Computed values

Compound; Symmetry; System; measured; Functional; Remark; Result
SmIr2Si2; I4/mmm; -; -; HSEsol; -; magnetic moment 1.2 Bohr magnetons per atom
ScHg2AgSe3S; Cm, #8; -; -; PET-OMat-S+D3(BJ) (machine-learned potential); -; frequency of the lowest Γ-point optical mode (negative values denote imaginary frequencies) 15.44 cm-1
ZnMg5TeS2Se3; P1, #1; -; -; AM05; -; formation energy referenced to the R3 phases of Mg5ZnS3Se3 and Mg5ZnTe3Se3 1.232 meV/atom
spinel ZnGa2O4; Fd-3m; at 1.5 GPa; ZnGa2O4 (Fd-3m) at ambient pressure: thermal conductivity 22.1 W/(m K) (single crystal, 295 K, laser flash diffusivity); r2SCAN; -; "κl,avg (300 K) 27.11 W/(m K); directionally averaged lattice thermal conductivity at room temperature without isotope scattering 27.60 W/(m K)"
Si3C; P3m1, #156; at 15 gigapascals; -; GFN1-xTB (tight binding); -; "average DOS within approximately ±0.2 eV of the Fermi level 0.184 states/eV per atom; average Fermi velocity 2.878 10⁵ m/s"
IrRu5CrTi; Amm2, #38; -; -; PET-OMat-S (machine-learned potential); -; "G_VRH 122.6 GPa; VRH Young's modulus 315.6 GPa; highest Γ-point phonon frequency of the simulation cell 226.2 cm-1; formation energy referenced to the P4/mmm phases of TiCrIr6 and TiCrRu6 -15.02 meV/atom; νH 0.287; vL (polycrystal) 5.876 km s⁻¹"
Cu2ZnSnS4; P-42c; -; -; mBEEF; doubtful: it includes the strain energy of another functional's geometry; E − E(I-4) 1.88 meV/atom
GaY3C; Pm-3m, #221; -; -; PBEsol; -; volume per atom 22 Å³ per atom
BaCdOSe; P63mc; +0.75% biaxial strain in the (0001) plane; -; r²SCAN+D4; -; volume per atom 25 Å³ per atom
Mg4NiCu; I422; -; -; HSE06; -; B0 59 GPa
HfIr7; Fm-3m; -; -; PBEsol; -; ΔEf -0.4 eV atom⁻¹
Hg3STe2; Cmc21, #36; -; -; PET-OMAD-S (machine-learned potential); without LO-TO splitting; top zone-centre optical mode 250 cm-1
MoW2Nb; Fm-3m, #225; -; -; PET-MAD-S 1.6 (machine-learned potential); -; "G_VRH 78.89 GPa; VRH Young's modulus 207.7 GPa; elastic stiffness constant C11 303.4 GPa; elastic stiffness constant C12 131.3 GPa; elastic stiffness constant C44 74.45 GPa; νH 0.317"
Al2Cd2Se3Te2; P-3m1, #164; keeping the Mg2Al2Se3Te2 lattice; -; LDA+U; without LO-TO splitting; top zone-centre optical mode 462 cm-1
Pt5Co4; I4/mmm, #139; -; -; PBEsol; -; frequency of the lowest Γ-point optical mode (negative values denote imaginary frequencies) 79.10 cm-1
ScZnAgSe3; Cm, #8; -; -; r2SCAN; without LO-TO splitting; top zone-centre optical mode 296 cm-1
Cd5OSe4; I-4m2, #119; -; -; SevenNet-l3i5 (machine-learned potential); -; "G_VRH 14.41 GPa; VRH Young's modulus 39.52 GPa; elastic stiffness constant C11 77.47 GPa; elastic stiffness constant C12 34.90 GPa; elastic stiffness constant C13 44.93 GPa; elastic stiffness constant C33 57.50 GPa"
Mg5Sc3; I4/mmm; -; -; PET-OMAD-S (machine-learned potential); -; frequency of the lowest Γ-point optical mode (negative values denote imaginary frequencies) 115.3 cm-1
ZnPb2S3; C2/m, #12; -; -; PBEsol; doubtful; "average ε∞ 14.45; isotropically averaged refractive index n(λ → ∞) 3.801"
beta-Al2TiO5; Cmcm; -; refractive index 2.04 (orthorhombic, at 589 nm, greatest principal value); r2SCAN; -; "frequency of the lowest Γ-point optical mode (negative values denote imaginary frequencies) 166.6 cm-1; average ε∞ 3.851; isotropically averaged refractive index n(λ → ∞) 1.962"
beryllium telluride; F-43m, #216; uniaxial [001] strain of -0.5%; -; SCAN; -; volume per atom 22 Å³ per atom
GaIn3Sc3N7; R3m, #160; (0001) biaxial strain, ε = -0.5%; -; PET-OMat-S (machine-learned potential); -; "elastic strain energy 0.791 meV/atom; mean in-plane stress (negative in compression) -2.137 GPa"
SrMgInZn; R3m; -; -; MACE-MPA-0 (machine-learned potential); -; B0 26 GPa
Hg3BeS2Se2; Fmm2, #42; (001) biaxial strain, ε = +2%; -; vdW-DF-cx; -; volume per atom 24 Å³ per atom